Computed values

Crystal; Space group; Functional; Mean atomic volume [A^3/atom]; experiment
monoclinic InGa3As2Sb2; Cm; SevenNet-0 (machine-learned potential); 28; -
frohbergite (FeTe2); -; GGA-PBE; 21; volume 21.44 Å³/atom (diffraction)
trigonal Pb4SiGe7; P3m1; PET-OMat-S (machine-learned potential); 30; -
monoclinic WTi3C4; C2/m; SevenNet-l3i5 (machine-learned potential); 10; -
L12 Ni3Fe; Pm-3m; EAM (force field); 10; volume 11.14 Å³/atom (diffraction)
silver subfluoride (Ag2F); -; r2SCAN meta-GGA; 15; volume 14.56 Å³/atom (diffraction)
Rb2CdI4; I4/mmm; PET-MAD-S 1.6 (machine-learned potential); 46; -
trigonal Sn4S7Se; P3m1; PBE+D3(BJ); 23; -
tetragonal LaSiGeTaO8; I-4m2; GGA-PBE; 13; -
NbCd3; Pm-3m; GGA-PBEsol; 19; volume 18.72 Å³/atom (diffraction)
MgCd4ZnO6; Cm; GGA-PBE; 12; -
hexagonal HfS2; P6_3/mmc; PBE+D3(BJ); 21; -